Calculated properties

Task: estimate the PET-OMat-S (machine-learned potential) result for Sc2AsTe (P6_3/mmc) (biaxially strained by -1% in the (0001) plane).
Answer: volume 22.7 Å^3/atom

Q: What does WC give for MgZnO2 (I41/amd) (-0.75% biaxial strain in the (001) plane)?
A: The elastic strain energy is 1.025 meV/atom and the ⟨σ∥⟩ (tension positive) is -2.386 GPa.

Task: estimate the WC result for cubic zirconium oxide (remark: without LO-TO splitting).
Answer: highest optical phonon frequency at Γ 570 cm^-1
When ZrO2 (monoclinic, P21/c) is measured, the highest zone-centre phonon is 753 cm⁻¹ (powder, Raman spectroscopy).

Task: estimate the PBEsol result for SrZn5 (P6/mmm) (in the SrPt5 lattice).
Answer: DOS near EF (about ±0.2 eV) 0.366 states/eV per atom

Q: What does vdW-DF-cx give for Cd2MnS3 (P6_3mc) (remark: not the ground state)?
A: The hole effective mass (harmonic mean over directions) is 0.552 m_e and the highest spin magnetic moment among all atomic sites is 4.636 μ_B.

Q: What does PET-MAD-S 1.6 (machine-learned potential) give for Sr2Ca2Bi2S (I4/mmm)?
A: The arithmetic mean of the Voigt and Reuss shear moduli is 26.58 GPa, the E_VRH is 63.57 GPa, the elastic tensor component C11 is 87.53 GPa, the elastic tensor component C12 is 6.41 GPa, the elastic tensor component C13 is 10.61 GPa and the elastic tensor component C33 is 83.17 GPa.

Q: What does HSE06 give for Sr3CaS3O (Amm2)?
A: The hole effective mass (harmonic mean over directions) is 0.779 m_e.

Task: estimate the HSE06 result for Ba2SiO4 (Fddd).
Answer: calculated minimum vertical band gap 5.776 eV

Q: What does PBEsol give for WZrC2 (R-3m)?
A: The volume is 11.3 Å^3/atom.

Q: What does MACE-MPA-0 (machine-learned potential) give for SrCaAl4O8 (F-43m)?
A: The arithmetic mean of the Voigt and Reuss shear moduli is 47.31 GPa, the E_VRH is 129.1 GPa, the elastic tensor component C11 is 184.7 GPa, the elastic tensor component C12 is 145.1 GPa, the elastic tensor component C44 is 83.71 GPa and the isotropic Poisson ratio (VRH) is 0.364.

Q: What does r2SCAN give for Mg2ZrIn (P4/mmm)?
A: The crystallographic density Dx is 4.935 g/cm^3, the mean nearest-neighbour (NN) spacing is 3.078 Å, the unit cell dimension a is 4.353 Å, the length of lattice vector c is 4.521 Å and the ⟨d⟩ from the Zr site to its 12 NNs is 3.118 Å.

Q: What does PBEsol give for LuCo2Ge2 (I4/mmm) (under uniaxial strain of +3% in the [001] direction)?
A: The volume is 15.0 Å^3/atom.

Q: What does PBEsol+D3(BJ) give for AgCu2InS4 (I-42m) (in the AgCu2GaS4 lattice)?
A: The DOS near EF (about ±0.2 eV) is 0.561 states/eV per atom.

Q: What does r2SCAN give for CsCl-type rhodium aluminide (biaxially strained by -1% in the (110) plane) (remark: without LO-TO splitting)?
A: The highest optical phonon frequency at Γ is 311 cm^-1.

Task: estimate the r2SCAN result for TiW2MoSi8 (Cmmm).
Answer: crystallographic density Dx 7.538 g/cm^3, mean nearest-neighbour (NN) spacing 2.615 Å, unit cell dimension a 6.417 Å, lattice parameter b 15.79 Å, length of lattice vector c 3.202 Å and ⟨d⟩ from the Ti site to its 10 NNs 2.624 Å

Task: estimate the PET-MAD-S 1.6 (machine-learned potential) result for BaSr3Co2Pd2N2 (Fmmm) (biaxially strained by -0.5% in the (010) plane).
Answer: elastic strain energy 0.728 meV/atom and ⟨σ∥⟩ (tension positive) -1.132 GPa

Task: estimate the SCAN+rVV10 result for inverse spinel dimagnesium titanate (Imma).
Answer: calculated minimum vertical band gap 3.172 eV

Q: What does TM give for Mg4Au4GaHg3 (P-43m)?
A: The volume is 21.5 Å^3/atom.

Q: What does AM05 give for TiIr (Cmmm)?
A: The volume is 14.5 Å^3/atom.
In experiments on TiIr (P4/mmm), the volume is 14.74 Å³/atom (diffraction).

Q: What does r2SCAN give for Ba3SrSi2S8 (C2)?
A: The volume is 27.8 Å^3/atom.

Task: estimate the PBEsol result for CdHg3F8 (Pm).
Answer: bulk modulus B0 59 GPa

Q: What does r2SCAN give for Sr4Cd (Pm-3m)?
A: The volume is 53.7 Å^3/atom.

Task: estimate the HSE06 result for PNO (P3_2).
Answer: calculated minimum vertical band gap 7.422 eV

Task: estimate the OFR2 result for NiCuGa (Amm2).
Answer: calculated band-gap energy 0.00 eV

Q: What does revTPSS give for PdPt5Sn2 (I4/mmm) (remark: doubtful: it includes the strain energy of another functional's geometry)?
A: The E_form is -0.51 eV per atom.

Task: estimate the MACE-MPA-0 (machine-learned potential) result for BaZnGe (P6_3/mmc) (biaxially strained by +2.4% in the (0001) plane).
Answer: elastic strain energy 8.611 meV/atom and ⟨σ∥⟩ (tension positive) 1.921 GPa

Task: estimate the r²SCAN+D3(BJ) result for TaNb3Pt (Cmmm).
Answer: volume 17.1 Å^3/atom

Task: estimate the LDA result for monoclinic NiP2 (C2/c) (+3% biaxial strain in the (010) plane).
Answer: calculated band-gap energy 0.39 eV
In experiments on unstrained NiP2 (C2/c), the optical gap is 0.73 eV (300 K, direct).

Task: estimate the LDA result for TaTi3S4Se4 (P3m1).
Answer: calculated band-gap energy 0.00 eV

Q: What does PBEsol give for NbNiSi (P4/nmm)?
A: The lowest zone-center optical phonon frequency (negative if imaginary) is 148.2 cm^-1, the phonon-limited in-plane resistivity ρab at 300 K is 35.28 μΩ cm, the phonon resistivity ρph parallel to c at T = 300 K is 13.72 μΩ cm, the total EPC strength λ is 0.326 and the electronic mean free path at T = 300 K is 4.734 nm.

Task: estimate the GW (G₀W₀@HSE06) result for NaS (R3m) (on the lattice of NaSe).
Answer: calculated minimum vertical band gap 3.521 eV

Q: What does RPA@r²SCAN give for TaRhCo (P6_3/mmc)?
A: The E_form is -0.32 eV per atom.